Simulation summary

Compound, Symmetry, System, measured, Method, Remark, Result
tetragonal CsKV2F8, No. 129, -, -, r2SCAN, -, largest spin moment on one atom 1.850 μB
TlZnCoF6, P-31c, -, -, PBE+U, -, largest spin moment on one atom 2.800 μB
tetragonal HfMnCuP, No. 141, -, -, PBE, -, largest spin moment on one atom 2.720 μB
Mn9Co2ZnO16, C2, -, -, r2SCAN, -, largest spin moment on one atom 4.420 μB
orthorhombic RbHgCrF6, No. 74, -, -, r2SCAN, -, largest spin moment on one atom 2.850 μB
cubic CuCr4FeS8, No. 216, -, "ordered moment 3.06 μB (powder, for Fe, neutron diffraction)", r2SCAN, -, largest spin moment on one atom 3.413 μB
monoclinic CsNa7Co2O6, No. 12, -, -, r2SCAN, -, largest spin moment on one atom 2.510 μB
orthorhombic Bi2FeAlO6, No. 25, under biaxial strain of +2% in the (001) plane, -, rev-vdW-DF2, not the ground state, "largest spin moment on one atom 3.907 μB; energy relative to the unstrained cell 7.303 meV/atom; mean in-plane stress, positive in tension 4.566 GPa"
Li8VO6, R-3, "+2% biaxial strain in the (0001) plane, other dimensions held", -, SCAN, -, largest spin moment on one atom 1.030 μB
monoclinic NiI2, No. 12, -0.8% uniaxial deformation along [100], "unstrained NiI2 (C2/m): ordered moment 1.6 μB (for Ni, 4.2 K)", rVV10, -, "largest spin moment on one atom 1.250 μB; energy relative to the unstrained cell 0.361 meV/atom; uniaxial stress, positive in tension -0.494 GPa"
MgHgV3O8, P63mc, -, -, PBE+U, -, largest spin moment on one atom 1.040 μB
cubic YMn16Ga12, No. 217, -, -, PBE, -, largest spin moment on one atom 3.100 μB